GdNiAl4Ge2 (R-3m): theory against experiment

### Lattice constant c
| source | value | notes |
|---|---|---|
| GGA-PBEsol | 30.73 Å | calculated |
| experiment | 30.978 Å | 295 K, powder XRD |
| experiment | 30.973 Å | polycrystal, Guinier powder X-ray diffraction |

### Net moment
| source | value | notes |
|---|---|---|
| r2SCAN meta-GGA | 0 μB/atom | calculated |
| GGA-PBEsol | 0.871 μB/atom | calculated |
| optPBE-vdW | 0.868 μB/atom | calculated |
| experiment | 0.8375 μB | saturation moment per atom, single crystal, in a saturating field, 1.8 K, magnetisation at 7 T |

### Lattice constant a
| source | value | notes |
|---|---|---|
| GGA-PBEsol | 4.066 Å | calculated |
| experiment | 4.095 Å | polycrystal, Guinier powder X-ray diffraction |
| experiment | 4.099 Å | 295 K, powder XRD |